formula & symmetry & system & observed & theory & remark & result \\
\hline
Ru$_3$CoNi$_4$ & P2/m, monoclinic & - & - & SevenNet-l3i5 (machine-learned potential) & - & volume 12.0 Å³/atom \\
HfTi$_3$Si$_8$ & Amm2, orthorhombic & biaxially strained by -3% in the (100) plane & - & PET-OMat-S (machine-learned potential) & - & volume 14.3 Å³/atom \\
GeSiN$_2$O & Cm, monoclinic & under uniaxial strain of -2.4% in the [001] direction & - & RPBE & - & calculated smallest direct gap 3.820 eV \\
GaLuO$_3$ & R3, rhombohedral & - & - & MACE-MPA-0 (machine-learned potential) & - & shear modulus (Hill average) 63.65 GPa; Young's modulus (Hill average) 165.1 GPa; elastic constant C11 289.5 GPa; elastic constant C12 114.5 GPa; elastic constant C13 63.68 GPa; elastic constant C33 194.8 GPa \\
Sr$_2$ZrNbO$_6$ & P4/mmm, tetragonal & - & - & DFT (PBEsol) & - & formation energy -3.15 eV/atom \\
rhombohedral bismuth ferrite & R3c, rhombohedral & biaxially strained by +1.5% in the (0001) plane & - & DFT (r2SCAN) & doubtful & hole mass (harmonic mean over directions) 1.527 m_e \\
In6Ga2Te3Se5 & Pm & - & - & HSE06@PBE & - & calculated smallest direct gap 0.753 eV \\
AlSc2InN4 & P4/mmm & - & - & DFT (PBEsol) & - & formation energy -1.18 eV/atom \\
Cu$_2$CdPbS$_4$ & P4mm, tetragonal & - & - & r2SCAN+rVV10 & - & density of states within about 0.2 eV of the Fermi level 0.417 states/eV per atom \\
AgCuO2 & C2/m & -3% biaxial strain in the (001) plane, other dimensions held & - & DFT (PBE) & - & density of states within about 0.2 eV of the Fermi level 0.297 states/eV per atom; mean Fermi velocity 2.013 10⁵ m/s \\
Ga2SeS & - & sheet & - & HSEsol & - & electron affinity 3.52 eV \\
triclinic In2Ga4ScAlS12 & P1 & - & - & HSEsol & - & calculated smallest direct gap 2.105 eV \\
InGaP$_2$ & P3m1, trigonal & - & InGaP2 (alloy, F-43m): highest zone-centre phonon = 372 cm⁻¹ (infrared transmission) & PBE+D3 & without LO-TO splitting & highest zone-center phonon 351 cm-1 \\
Nb$_4$C$_2$PS & P-6m2, hexagonal & biaxially strained by -1.2% in the (0001) plane & - & DFT (PBE) & - & volume 13.6 Å³/atom \\
BiSbI$_6$ & - & isolated sheet & - & DFT (PBE) & - & ionization potential 6.34 eV \\
CdHgSSe & R3m, rhombohedral & - & - & hybrid DFT (HSE06) & - & calculated smallest direct gap 0.784 eV \\
Ga4Se3S & P3m1 & -4.5% biaxial strain in the (0001) plane, other dimensions held & - & r2SCAN+D3(BJ) & - & mean distance to the nearest neighbour 2.376 Å; shortest distance from Se to its first shell of neighbours 2.396 Å; longest distance from Se to its first shell of neighbours 2.397 Å \\
Mg$_2$Cd$_2$Se$_3$Te & P3m1, trigonal & - & - & SevenNet-0 (machine-learned potential) & - & shear modulus (Hill average) 13.14 GPa; Young's modulus (Hill average) 35.69 GPa; elastic constant C11 60.00 GPa; elastic constant C12 34.45 GPa; elastic constant C13 30.10 GPa; elastic constant C33 66.30 GPa \\
Cr$_2$MnAs & I-4, tetragonal & - & - & DFT (PBE) & - & largest spin moment on one atom 2.240 μB \\
dyscrasite (Ag$_3$Sb) & Pmm2, orthorhombic & biaxially strained by +1.5% in the (001) plane & - & PET-OMAD-S (machine-learned potential) & - & energy relative to the unstrained cell 1.945 meV/atom; mean in-plane stress, positive in tension 1.073 GPa \\
cesium hexafluorotitanate & P-3m1, trigonal & biaxially strained by -0.75% in the (0001) plane & - & PBE0 & - & calculated band gap 7.93 eV \\
HfZr$_3$S$_8$ & I-42m, tetragonal & under 1 GPa & - & DFT (PBEsol) & - & calculated smallest direct gap 0.948 eV \\
GeBi$_2$Sb$_2$Te$_7$ & P-3m1, trigonal & under uniaxial strain of +1.5% in the [11-20] direction & - & HSE06@PBE & doubtful: the step to a band edge, which was taken from another method's bands, may not hold here & calculated smallest direct gap 0.362 eV \\
VP$_2$O$_7$ & P2$_1$, monoclinic & - & - & DFT (PBE) & - & shortest distance from P to its first shell of neighbours 1.519 Å; longest distance from P to its first shell of neighbours 1.619 Å \\
trigonal Te & P3121 & - & highest zone-centre phonon = 141 cm⁻¹ (Raman at room temperature) & RPBE+D3 & without LO-TO splitting & highest zone-center phonon 132 cm-1 \\
Cs$_2$Cd$_3$N$_2$S & P6/mmm, hexagonal & - & - & DFT (LDA) & - & formation energy 0.14 eV/atom \\
Zn$_2$PI & - & isolated sheet & - & PW91+SOC & doubtful & ionization potential 4.39 eV \\
VFeP$_2$S$_6$ & C2, monoclinic & - & - & r2SCAN+rVV10 & - & largest spin moment on one atom 3.282 μB \\
GeBi$_2$Te$_4$ & - & isolated sheet, ε$_{biax}$ = +1.5% in plane & - & revPBE & - & calculated band gap 0.15 eV \\
Zr4Al2SbP & Pm & +3% biaxial strain in the (001) plane, other dimensions held & - & MACE-MPA-0 (machine-learned potential) & - & energy relative to the unstrained cell 27.93 meV/atom; mean in-plane stress, positive in tension 7.057 GPa \\
Pb8Cd2S5Te5 & Cm & -1% uniaxial strain along [100] & - & SevenNet-0 (machine-learned potential) & - & volume 30.5 Å³/atom \\
Zn$_4$GeSiO$_8$ & I-4, tetragonal & under uniaxial strain of +3% in the [100] direction & - & DFT (PBEsol) & - & lattice constant c 6.471 Å; density 4.938 g/cm³; mean distance to the nearest neighbour 1.780 Å; shortest distance from Ge to its first shell of neighbours 1.763 Å; longest distance from Ge to its first shell of neighbours 1.764 Å; mean transverse strain -1.260 % \\